Calculated properties

[PBEsol] Ge2 N2 O1 in Cc, monoclinic: volume = 13 Å³/atom [measured: Ge2 N2 O1 (Cmc21): volume 13.68 Å³/atom (diffraction)]
[GFN1-xTB (tight binding)] Ge4 Si7 Sn3 in Cm, monoclinic, ε_biax = +1.2% in the (010) plane: volume = 25 Å³/atom
[rVV10] S3 Sb2 in R-3m, rhombohedral, ε_biax = -1% in the (0001) plane: volume = 25 Å³/atom [measured: unstrained S3 Sb2 (Pnma): volume 24.25 Å³/atom (173 K, diffraction)]
[PBE] ordered Ge0.5Si2.5N4 in Pm, monoclinic, ε_biax = +1.5% in the (001) plane: volume = 11 Å³/atom
[PBEsol] TaNbS5 in I4mm, at 3 GPa: volume = 32 Å³/atom
[LDA] Ni3 O6 S1 in R3, rhombohedral (remark: not the ground state): volume = 9 Å³/atom
[SevenNet-0 (machine-learned potential)] ordered Hf0.5Zr0.5O2 in I4_1/a, tetragonal: volume = 12 Å³/atom
[PET-MAD-S 1.6 (machine-learned potential)] Nb1 Si4 Ti1 V2 in Pmmm, orthorhombic: volume = 14 Å³/atom